## wittichenite BiCu3S3
PBE0 results
remark: without LO-TO splitting
highest optical phonon frequency at Γ: 342 cm-1
experiment: BiCu3S3 (P212121): highest zone-centre phonon = 331 cm⁻¹ (film, Raman)

## tetragonal C12A7 (Ca12Al14O33) (I-4, no. 82)
rev-vdW-DF2 results
remark: without LO-TO splitting
highest optical phonon frequency at Γ: 909 cm-1

## Cu2CoSnS4 (I-42m)
r2SCAN results
remark: without LO-TO splitting
highest optical phonon frequency at Γ: 343 cm-1

## Aurivillius-phase strontium bismuth niobate (Cmc21, no. 36)
vdW-DF2 results
remark: without LO-TO splitting
highest optical phonon frequency at Γ: 811 cm-1

## m-lanthanum vanadate
revPBE+D3 results
remark: without LO-TO splitting
highest optical phonon frequency at Γ: 874 cm-1
experiment: highest zone-centre phonon = 881 cm⁻¹ (monazite, infrared)

## zinc-blende CdTe (F-43m)
r2SCAN0 results
remark: without LO-TO splitting
highest optical phonon frequency at Γ: 138 cm-1
experiment: highest zone-centre phonon = 141 cm⁻¹ (Raman scattering)

## covellite CuS (P63/mmc)
SCAN results
remark: without LO-TO splitting
highest optical phonon frequency at Γ: 446 cm-1
experiment: CuS (P63/mmc): highest zone-centre phonon = 475 cm⁻¹ (film, Raman spectroscopy)

## nine-layer rhombohedral barium ruthenate
LAK results
remark: without LO-TO splitting
highest optical phonon frequency at Γ: 616 cm-1
experiment: highest zone-centre phonon = 625 cm⁻¹ (9-layer polytype, single crystal, 300 K, Raman scattering)

## aluminum nitride (AlN)
MS2 results
remark: without LO-TO splitting
highest optical phonon frequency at Γ: 733 cm-1
experiment: AlN (F-43m): highest zone-centre phonon = 646 cm⁻¹ (film, infrared spectroscopic ellipsometry)

## K2SO4 (Pnma)
PET-OMat, harmonic, on a structure that the potential relaxed and DFT didn't results
remark: without LO-TO splitting
highest optical phonon frequency at Γ: 1096 cm-1
experiment: highest zone-centre phonon = 1146 cm⁻¹ (powder, Raman)

## cubic silicon pyrophosphate (Pa-3, no. 205)
r2SCAN+rVV10 results
remark: without LO-TO splitting
highest optical phonon frequency at Γ: 1364 cm-1
experiment: highest zone-centre phonon = 1234 cm⁻¹ (cubic, polycrystal, Ag mode, Raman spectroscopy)

## 1T-platinum(IV) sulfide (P-3m1, no. 164)
rev-vdW-DF2 results
remark: without LO-TO splitting
highest optical phonon frequency at Γ: 326 cm-1
experiment: PtS2 (P-3m1): highest zone-centre phonon = 343 cm⁻¹ (film, Raman)

## Ruddlesden-Popper Sr2TiO4 (I4/mmm)
r2SCANh results
remark: without LO-TO splitting
highest optical phonon frequency at Γ: 575 cm-1
experiment: highest zone-centre phonon = 578 cm⁻¹ (powder, Raman)

## indium(III) antimonide (InSb)
r2SCAN results
remark: without LO-TO splitting
highest optical phonon frequency at Γ: 174 cm-1
experiment: highest zone-centre phonon = 179.6 cm⁻¹ (zincblende, 300 K, polarized micro-Raman)

## Ta4AlC3 MAX phase
PET-OMat, harmonic, on a structure that the potential relaxed and DFT didn't results
remark: without LO-TO splitting
highest optical phonon frequency at Γ: 694 cm-1
experiment: highest zone-centre phonon = 685 cm⁻¹ (α, highest Raman-active mode, E1g, Raman spectroscopy)

## orthorhombic tetrapotassium hexaniobate (K4Nb6O17) (Pna21, no. 33)
r2SCAN+D4 results
remark: without LO-TO splitting
highest optical phonon frequency at Γ: 923 cm-1

## delafossite CuFeO2 (R-3m)
r2SCAN+U results
remark: without LO-TO splitting
highest optical phonon frequency at Γ: 687 cm-1
experiment: highest zone-centre phonon = 692.3 cm⁻¹ (rhombohedral delafossite, single crystal, Raman spectroscopy)

## sylvanite AgAuTe4
revPBE results
remark: without LO-TO splitting
highest optical phonon frequency at Γ: 161 cm-1
experiment: highest zone-centre phonon = 158 cm⁻¹ (300 K, polarized Raman)

## spinel zinc chromite
HSE06+D3 results
remark: without LO-TO splitting
highest optical phonon frequency at Γ: 717 cm-1
experiment: highest zone-centre phonon = 684 cm⁻¹ (cubic normal spinel, powder, 300 K, Raman)

## trigonal platinum diselenide (PtSe2) (P-3m1, no. 164)
PBE0 results
remark: it relaxed far from the starting structure; without LO-TO splitting
highest optical phonon frequency at Γ: 244 cm-1

## perovskite KCoF3 (Pm-3m)
r2SCAN+rVV10 results
remark: without LO-TO splitting
highest optical phonon frequency at Γ: 456 cm-1
experiment: highest zone-centre phonon = 423 cm⁻¹ (at room temperature, by infrared reflectivity, on a single crystal)

## cubic spinel cadmium chromite
HSEsol results
remark: without LO-TO splitting
highest optical phonon frequency at Γ: 719 cm-1
experiment: highest zone-centre phonon = 647 cm⁻¹ (cubic spinel, single crystal, 290 K, Raman scattering)

## zinc telluride (ZnTe)
vdW-DF2 results
remark: without LO-TO splitting
highest optical phonon frequency at Γ: 148 cm-1
experiment: highest zone-centre phonon = 177 cm⁻¹ (zinc blende, single crystal, 300 K, off-resonance Raman)

## cubic BaF2 (Fm-3m)
PBE results
remark: without LO-TO splitting
highest optical phonon frequency at Γ: 230 cm-1
experiment: highest zone-centre phonon = 240.9 cm⁻¹ (fluorite, single crystal, 300 K, Raman spectroscopy)